DFT results

* Pt1 S2 Se4 V2 (C2/m, No. 12): rVV10 N(E) within ~0.2 eV of E_F 0.263 states/eV per atom
* Fe2 Mn1 Si1 (Fm-3m, No. 225): PBEsol net magnetic moment μ 0.8 μB per atom; vs observed: saturation moment per atom 0.4625 μB (2 K, spontaneous magnetization)
* Cr1 Mo1 N2 (P4/mmm, No. 123), at 9 GPa: PBEsol net magnetic moment μ 0.4 μB per atom
* Al1 Cu1 F4 (P-43m, No. 215), at 4 GPa: PBEsol (remark: doubtful) harmonic average of the effective mass of holes over crystal directions 7.977 mₑ
* Co1 Fe1 Ni1 Pt1 (Pmmm, No. 47), +1.5% uniaxial strain along [010]: PBEsol maximum distance from Fe to its first-shell neighbors 2.592 Å, average Poisson strain -0.544 %
* Ga3 Ge1 Rh4 (R3, No. 146): optPBE-vdW calculated E_gap 0.0 eV
* C6H6Se6 (P2_1/c, No. 14), on the lattice of C6H6S6: r2SCAN+D3(BJ) harmonic average of the effective mass of holes over crystal directions 1.424 mₑ
* S4 Sn1 Ti1 (P-4m2, No. 115): PBEsol (remark: doubtful: the gap is so narrow that the bands may be inverted) harmonic average of the effective mass of holes over crystal directions 0.469 mₑ
* Bi1 Br1 Ca1 S2 (C2/m, No. 12): PBEsol average volume per atom 26 Å³/atom
* Hf1 N1 O2 Sc1 (I2_12_12_1, No. 24), +2% biaxial strain in the (001) plane: HSE06 maximum distance from Hf to its first-shell neighbors 2.177 Å, relative change in the (001) interplanar spacing -1.533 %
* Eu2H3F (P-3m1): SevenNet-l3i5 (machine-learned potential) bulk modulus B 57 GPa
* Na3 Te4 V1 (P-43m, No. 215), on the lattice of Ag3VTe4: TASK harmonic average of the effective mass of holes over crystal directions 1.376 mₑ